Calculated properties

[MACE-MPA-0 (machine-learned potential)] rubidium copper selenide (RbCuSe) (I4/mmm): V/N = 36.6 Å^3/atom
[PBEsol] silver gallium aluminum selenide (AgGa4AlSe8) (P-42m): V/N = 24.2 Å^3/atom
[PBEsol] InGaAlBP4 (I-4): V/N = 18.8 Å^3/atom
[r2SCAN] Y2HfZrN2O4 (C2): V/N = 13.2 Å^3/atom
[TPSSh] zincblende mercuric selenide, -2% biaxial strain in the (110) plane: V/N = 29.6 Å^3/atom; vs experimental value: unstrained HgSe (F-43m): volume = 28.15 Å³/atom (diffraction)
[HSE06] CoPt (Pmma): V/N = 14.2 Å^3/atom; vs experimental value: CoPt (P4/mmm): volume = 13.34 Å³/atom (diffraction)
[HSE06] TeSe3O (P1), +2% biaxial strain in the (010) plane: V/N = 30.1 Å^3/atom
[PBEsol] intermetallic TiMo2 (Cmcm): V/N = 15.3 Å^3/atom
[LDA] Cs2SeI4 (I4/mmm), -1.5% biaxial strain in the (001) plane: V/N = 44.7 Å^3/atom
[LDA] HfTi2ZrN4 (P3m1): V/N = 10.3 Å^3/atom
[HSE06] intermetallic Ti6Mo2Cu3Ni (I4mm): V/N = 14.8 Å^3/atom
[OFR2] MgCd3Te2S2 (Fmm2): V/N = 28.7 Å^3/atom
[PET-OMat-S (machine-learned potential)] CuAgB2S2Se2 (C2), -0.8% biaxial strain in the (010) plane: V/N = 16.7 Å^3/atom
[PET-OMat-S (machine-learned potential)] RbMgBi (P4/nmm): V/N = 37.2 Å^3/atom
[GAM] InAl4P4Sb (R3m), -3% uniaxial strain along [11-20]: V/N = 23.0 Å^3/atom
[PET-OMat-S (machine-learned potential)] indium bismuth sulfide (InBiS2) (P2/c): V/N = 26.4 Å^3/atom
[r2SCAN] intermetallic CuAl3 (P-3m1): V/N = 14.6 Å^3/atom
[HSE06] RbLiGeF6 (P312): V/N = 15.8 Å^3/atom
[MACE-MPA-0+D3(BJ) (machine-learned potential)] strontium magnesium oxide (SrMg2O3) (Immm): V/N = 12.2 Å^3/atom
[r2SCAN] Zn2PbSiSbP3 (P1): V/N = 23.3 Å^3/atom
[r2SCAN] Rh4Bi4SeS3 (R3): V/N = 20.1 Å^3/atom
[WC] Ge5C (P3m1): V/N = 19.3 Å^3/atom
[PBEsol] hafnium nickel germanide (Hf6NiGe2) (P-62m), +1% uniaxial strain along [0001]: V/N = 18.5 Å^3/atom
[PBEsol] TaPt5 (C2/m), +1.5% biaxial strain in the (001) plane: V/N = 15.5 Å^3/atom